Volume: theory against experiment

C17H23NO4 (P1). Calculations give 7.93 Å³/atom with r2SCAN+rVV10. Experiment gives 8.61 Å³/atom (293 K, diffraction).

Ba3TmRu2O9 (P63/mmc). Calculations give 14.35 Å³/atom with r²SCAN. In the lab it is 14.37 Å³/atom (diffraction).

PtC8S4F12 (P21/c). Calculations give 14.49 Å³/atom with r2SCAN+D4 and 14.03 Å³/atom with r2SCAN+rVV10. Measurements give 14.85 Å³/atom (150 K, diffraction).

NaGaO2 (Pbca). Calculations give 12.94 Å³/atom with r²SCAN. In the lab it is 13.04 Å³/atom (295 K, diffraction).

heterogenite-2H (CoO2H). Calculations give 7.8 Å³/atom with GGA-PBE and 7.51 Å³/atom with r2SCAN+rVV10. Experiment gives 7.77 Å³/atom (diffraction).

CsSn (I41/acd). Calculations give 47.09 Å³/atom with r²SCAN. Measurements give 45.51 Å³/atom (295 K, diffraction).

Na4Ge2Te5 (P-1). Calculations give 30.5 Å³/atom with r2SCAN+rVV10 and 31.27 Å³/atom with r²SCAN. In the lab it is 31.18 Å³/atom (diffraction).

KYbSiS4 (P21). Calculations give 24.66 Å³/atom with r²SCAN, 23.79 Å³/atom with GGA-PBEsol, 25.51 Å³/atom with GGA-PBE, 22.2 Å³/atom with LDA and 24.75 Å³/atom with PBE0. Measurements give 24.10 Å³/atom (298 K, diffraction).